Calculated properties

## B6C (space group R-3m)
r2SCAN meta-GGA results
bulk modulus B: 221 GPa

## CuS2O6F2 (space group P-1)
r2SCAN+rVV10 results
bulk modulus B: 24 GPa

## C24H20AlCl4P (space group I-4)
r2SCAN+rVV10 results
bulk modulus B: 12 GPa

## YTiNbO6 (space group P21/c)
r2SCAN meta-GGA results
bulk modulus B: 165 GPa

## Ca2Ga2O5 (space group Ima2)
r2SCAN meta-GGA results
bulk modulus B: 145 GPa

## NiZnAl4 (space group I4_1/amd)
r2SCAN meta-GGA results
bulk modulus B: 102 GPa

## HfReSi (space group P-62m)
r2SCAN meta-GGA results
bulk modulus B: 232 GPa

## Ca3ScAg4 (space group P4/mmm)
r2SCAN meta-GGA results
bulk modulus B: 48 GPa

## NaCo(SO4)F·2H2O (space group P2_1/m)
r2SCAN+U results
bulk modulus B: 47 GPa

## Y3Ir2PdAl3 (space group P-62m)
r2SCAN meta-GGA results
bulk modulus B: 119 GPa

## Sr2Pd6BAs (space group R-3m)
r2SCAN meta-GGA results
bulk modulus B: 105 GPa

## NbN (space group I4_1md)
r2SCAN meta-GGA results
bulk modulus B: 331 GPa
observed: NbN (hexagonal epsilon, P63/mmc): bulk modulus = 373 GPa (ceramic, 300 K, ultrasonic measurements)

## ZrRuAs (space group P-62m)
r2SCAN meta-GGA results
bulk modulus B: 201 GPa

## rock-salt GdS
r2SCAN meta-GGA results
bulk modulus B: 94 GPa
observed: bulk modulus = 120 GPa

## Ca4Ir8P7 (space group P2_1/m)
r2SCAN meta-GGA results
bulk modulus B: 174 GPa

## C4H6Cl2N2OV (space group P-1)
r2SCAN+rVV10 results
bulk modulus B: 11 GPa

## La5NiTe2 (space group Pbam)
r2SCAN+rVV10 results
bulk modulus B: 50 GPa

## YFe2GeSi (space group I4mm)
r2SCAN meta-GGA results
bulk modulus B: 120 GPa

## Mg4Zn3Sb2O12 (space group C2/c)
r2SCAN meta-GGA results
bulk modulus B: 145 GPa

## Pd2NbIn (space group P4/mmm)
r2SCAN meta-GGA results
bulk modulus B: 165 GPa

## Sr4Cu (space group Pm-3m)
r2SCAN meta-GGA results
bulk modulus B: 17 GPa

## Sn6As2Te3Se (space group C2/m)
r2SCAN+rVV10 results
bulk modulus B: 56 GPa

## Cs3MnO3 (space group P-1)
r2SCAN+U results
bulk modulus B: 30 GPa

## Ti2O2F3 (space group Cc)
r2SCAN+U results
bulk modulus B: 107 GPa

## La4Sn2Sb (space group I-42d)
r2SCAN meta-GGA results
bulk modulus B: 51 GPa

## ZrNi5Al2 (space group I4/mmm)
r2SCAN meta-GGA results
bulk modulus B: 180 GPa

## UMn4P2 (space group P42/mnm)
r2SCAN meta-GGA results
bulk modulus B: 86 GPa

## Zr3Ni2RhAl3 (space group P-62m)
r2SCAN meta-GGA results
bulk modulus B: 151 GPa

## Pt6B (space group Fddd)
r2SCAN meta-GGA results
bulk modulus B: 248 GPa

## perovskite RbCaH3
r2SCAN meta-GGA results
bulk modulus B: 26 GPa

## FeNi5Pd2 (space group I4/mmm)
r2SCAN meta-GGA results
bulk modulus B: 203 GPa

## Ba2CuZnFe2F14 (space group C2/c)
r2SCAN+U results
bulk modulus B: 62 GPa